First-principles data

1. TaV3Ga2C2 (space group P3m1): GGA-PBEsol atomic volume 12 Å³ per atom
2. Sn$_{2}$Ge$_{2}$Se$_{3}$Te (space group Pm), uniaxially strained by +4.5% along [010]: rVV10 atomic volume 29 Å³ per atom
3. In$_{7}$As$_{2}$P$_{5}$ (space group R3m): PET-MAD-S 1.6 (machine-learned potential) atomic volume 26 Å³ per atom
4. ordered Sc$_{0.75}$In$_{0.25}$N (space group Cmmm), +4.5% biaxial strain parallel to (001): PET-MAD-S 1.6 (machine-learned potential) atomic volume 12 Å³ per atom
5. Rb2CuAgZn2Se4 (space group C2/m): LDA atomic volume 25 Å³ per atom
6. LaYO$_{3}$ (space group P3m1), SL with (m, n) = (3, 3): r²SCAN atomic volume 15 Å³ per atom
7. wurtzite BeO: GGA-PBEsol atomic volume 7 Å³ per atom [experimental value: volume 6.90 Å³/atom (diffraction)]
8. chalcopyrite AgAlSe$_{2}$: GGA-PBEsol atomic volume 24 Å³ per atom [experimental value: volume 23.83 Å³/atom (diffraction)]
9. Cd$_{5}$SSe$_{3}$Te (space group R3m), under an applied pressure of 4 GPa: WC atomic volume 27 Å³ per atom
10. CsAuF4 (space group Immm): BEEF-vdW atomic volume 22 Å³ per atom
11. ordered Na$_{0.8}$Li$_{0.2}$I (space group R$\bar{3}$m): GGA-PBEsol atomic volume 31 Å³ per atom
12. TaTiMoS$_{6}$ (space group P3m1): HSE06+D3(BJ) atomic volume 17 Å³ per atom
13. fcc Zn: r²SCAN atomic volume 14 Å³ per atom [experimental value: Zn (P63/mmc): volume 15.21 Å³/atom (diffraction)]
14. Al$_{3}$B$_{2}$P$_{3}$Sb$_{2}$ (space group R3m): r²SCAN atomic volume 20 Å³ per atom
15. BaBi$_{2}$Al$_{2}$O$_{7}$ (space group R32), -1.5% biaxial strain parallel to (0001): GGA-PBEsol atomic volume 17 Å³ per atom
16. K2PbSnP2 (space group P3m1): PET-OMat-S (machine-learned potential) atomic volume 31 Å³ per atom